Crystal  Symmetry  System  Functional  Remark  Result  expt.
CBrN  Imm2  -  HSE06+D3  -  density 2.280 g/cm³; mean distance to the nearest neighbour 1.364 Å; lattice constant b 6.564 Å; lattice constant c 5.704 Å; mean distance from the Br site to its first shell of neighbours 1.779 Å  CBrN (Pmmn): density = 2.015 g/cm³ (293 K)
monoclinic WV2Ge2Si4  C2/m  -  r²SCAN  -  density 7.436 g/cm³; mean distance to the nearest neighbour 2.562 Å; lattice constant a 12.39 Å; lattice constant b 3.208 Å; lattice constant c 7.883 Å; β of the conventional cell 129.2 °  -
tetragonal ZrMnPd6  P4/mmm  -  PBEsol  -  density 10.86 g/cm³; mean distance to the nearest neighbour 2.748 Å; lattice constant a 3.921 Å; lattice constant c 7.808 Å; mean distance from the Zr site to its 12 nearest neighbours 2.786 Å  -
rock-salt CrC  -  -2% biaxial strain in the (001) plane  PBEsol  -  density 6.674 g/cm³; mean distance to the nearest neighbour 1.976 Å; shortest distance from C to its first shell of neighbours 1.976 Å; longest distance from C to its first shell of neighbours 2.039 Å; strain normal to the (001) plane 1.143 %  -
monoclinic Mn2TaS4  C2/m  -  PBEsol  -  density 6.490 g/cm³; mean distance to the nearest neighbour 2.325 Å; lattice constant a 12.62 Å; lattice constant b 3.212 Å; lattice constant c 5.921 Å; β of the conventional cell 116.7 °  -
triclinic Ta2P2SO  P-1  -  PBEsol  -  density 8.716 g/cm³; mean distance to the nearest neighbour 2.195 Å; lattice constant a 4.615 Å; lattice constant b 5.866 Å; lattice constant c 6.915 Å; mean distance from the P site to its 4 nearest neighbours 2.504 Å  -
monoclinic MgCd2Cu2O5  Cm  -  PBEsol  not the ground state  density 6.081 g/cm³; mean distance to the nearest neighbour 1.998 Å; lattice constant a 11.72 Å; lattice constant b 3.529 Å; lattice constant c 8.270 Å; β of the conventional cell 133.3 °  -
orthorhombic ordered In0.75Ga0.25Sb  I2_12_12_1  -  r²SCAN  -  density 5.579 g/cm³; mean distance to the nearest neighbour 2.756 Å; lattice constant a 6.448 Å; lattice constant b 6.460 Å; lattice constant c 25.76 Å  -
CoPt3  Pm-3m  +1% biaxial strain in the (110) plane  PBEsol  -  density 18.86 g/cm³; mean distance to the nearest neighbour 2.685 Å; shortest distance from Co to its first shell of neighbours 2.685 Å; longest distance from Co to its first shell of neighbours 2.733 Å; strain normal to the (110) plane -0.780 %  -
Mg2ZnHgTe4  Pmm2  -  HSE06  -  density 5.212 g/cm³; mean distance to the nearest neighbour 2.736 Å  -
Co2Fe2PtNi3  I4mm  -  PBEsol  -  density 11.04 g/cm³; mean distance to the nearest neighbour 2.478 Å; lattice constant a 3.541 Å; lattice constant c 14.41 Å; mean distance from the Co site to its 12 nearest neighbours 2.508 Å  -
rhombohedral V4WC4P  R-3m  -  r²SCAN  -  density 7.619 g/cm³; mean distance to the nearest neighbour 2.112 Å; lattice constant a 3.001 Å; lattice constant c 39.11 Å; mean distance from the P site to its 6 nearest neighbours 2.518 Å  -
orthorhombic Rb6O2ClBr  Cmmm  -  r²SCAN  -  density 3.425 g/cm³; mean distance to the nearest neighbour 2.899 Å; lattice constant a 10.69 Å; lattice constant b 10.70 Å; lattice constant c 5.598 Å; mean distance from the Rb site to its 2 nearest neighbours 2.766 Å  -
cubic AlAg3  Pm-3m  -  r²SCAN  -  density 8.740 g/cm³; mean distance to the nearest neighbour 2.866 Å; lattice constant a 4.054 Å; mean distance from the Al site to its 12 nearest neighbours 2.866 Å  AlAg3 (Mn type (cP20), P4332): density = 8.7 g/cm³
K2HfRuO6  Fm-3m  -  r²SCAN  -  density 5.961 g/cm³; mean distance to the nearest neighbour 2.113 Å; lattice constant a 7.967 Å; mean distance from the Hf site to its 6 nearest neighbours 2.065 Å  -
trigonal U3O8  P-31m  -  PBEsol  -  density 9.541 g/cm³; mean distance to the nearest neighbour 2.118 Å; lattice constant a 6.401 Å; lattice constant c 4.131 Å; shortest distance from U to another atom 2.065 Å  a = 6.815, c = 4.136 Å (diffraction); U3O8 (Amm2): density = 8.38 g/cm³